Calculated properties

monoclinic CdSnO<sub>3</sub> in No. 11, -2.25% uniaxial strain along [010], other dimensions held by r2SCAN-L -> calculated band gap 1.03 eV; vs expt.: unstrained CdSnO3 (Pnma): band gap 3.0 eV (powder)
La2NCl in R-3m, on the lattice of La2CCl by AM05 -> calculated band gap 0.00 eV
rhombohedral Sr<sub>2</sub>NF in No. 166, on the lattice of Ba2NF by GLLB-SC -> calculated band gap 3.39 eV
GeSi2 in P-3m1 by GW (G₀W₀@HSE06) -> calculated band gap 1.27 eV
trigonal Sr<sub>3</sub>Hf<sub>2</sub>PbO<sub>9</sub> in No. 164, on the lattice of Ba3Hf2PbO9 by hybrid DFT (HSE06) -> calculated band gap 4.42 eV
rock-salt CdS by DFT (r2SCAN) -> calculated band gap 0.73 eV; vs expt.: CdS (wurtzite, P63mc): band gap 2.42 eV (at Γ)
orthorhombic Ag<sub>2</sub>O<sub>3</sub> in No. 43, -3% biaxial strain in the (100) plane, other dimensions held by hybrid DFT (HSE06) -> calculated band gap 1.99 eV
Sr2GeTe2F2 in P-4m2 by DFT (PBEsol) -> calculated band gap 0.95 eV
gamma-TaNO, +1.2% biaxial strain in the (100) plane by r2SCAN+SOC -> calculated band gap 2.49 eV; vs expt.: unstrained TaNO (C2/m): band gap 2.03 eV (powder, optical)
tetragonal CuPN<sub>2</sub> in No. 122 by hybrid DFT (HSE06) -> calculated band gap 3.24 eV
rhombohedral AlGa<sub>4</sub>PAs<sub>4</sub> in No. 160, at 2 GPa by GW (G₀W₀@HSE06) -> calculated band gap 2.18 eV
W3Si4 in I4/mmm by optPBE-vdW -> calculated band gap 0.00 eV
orthorhombic Rb<sub>3</sub>KBr<sub>4</sub>F<sub>4</sub> in No. 38 by hybrid DFT (HSE06) -> calculated band gap 3.58 eV
cubic Mn<sub>2</sub>CoAl in No. 216, +3% biaxial strain in the (110) plane by r2SCAN+rVV10 -> calculated band gap 0.00 eV
monoclinic Ca<sub>3</sub>RhC<sub>4</sub> in No. 12 by DFT (r2SCAN) -> calculated band gap 0.00 eV
tetragonal Ba<sub>2</sub>Pb<sub>2</sub>P<sub>2</sub>O in No. 139 by WC -> calculated band gap 0.00 eV
Mg2SSe in R-3m by PBEsol+D3(BJ) -> calculated band gap 1.94 eV
orthorhombic GeTe<sub>2</sub> in No. 43 by DSH -> calculated band gap 1.52 eV; vs expt.: GeTe2 (phase not stated): optical gap 0.82 eV (film, annealed at 100 °C, partly crystallised, Tauc plot)
Au3PO4 in P-3m1 by HSE06+D3(BJ) -> calculated band gap 0.00 eV
tetragonal B<sub>2</sub>PAs in No. 115, -1.2% uniaxial strain along [100] by hybrid DFT (HSE06) -> calculated band gap 1.67 eV
tetragonal Y<sub>3</sub>Ni<sub>2</sub>Au in No. 123 by hybrid DFT (HSE06) -> calculated band gap 0.00 eV
monoclinic Pt<sub>5</sub>Au in No. 10 by DFT (PBEsol) -> calculated band gap 0.00 eV
tetragonal Sc<sub>2</sub>InYN<sub>4</sub> in No. 99 by DFT (PBEsol) -> calculated band gap 0.31 eV
orthorhombic Sc<sub>3</sub>Ru<sub>2</sub>Pt in No. 65 by WC -> calculated band gap 0.00 eV